{"compound": "GaInZn2Ag2", "space_group": "Pm", "method": "HSE03", "volume [Å³ per atom]": 18.3}
{"compound": "VTiC", "space_group": "I-4m2", "method": "PBEsol", "volume [Å³ per atom]": 12.0}
{"compound": "ZrSnSe4", "space_group": "Cmc21", "method": "PET-MAD-S 1.6+D3(BJ) (machine-learned potential)", "volume [Å³ per atom]": 26.9}
{"compound": "Be2SeTe", "space_group": "I-42d", "method": "SevenNet-l3i5 (machine-learned potential)", "volume [Å³ per atom]": 20.2}
{"compound": "SnInHf4", "space_group": "P4/mcc", "method": "PBEsol", "volume [Å³ per atom]": 21.6}
{"compound": "CoCuAl", "space_group": "P21/m", "method": "r²SCAN", "volume [Å³ per atom]": 12.2}
{"compound": "Ag3CsSe2", "space_group": "C2/m", "measured": "volume = 26.02 Å³/atom (diffraction)", "method": "PET-OMat-S (machine-learned potential)", "volume [Å³ per atom]": 27.2}
{"compound": "Sn7Si", "space_group": "P-4m2", "method": "PBEsol", "volume [Å³ per atom]": 32.6}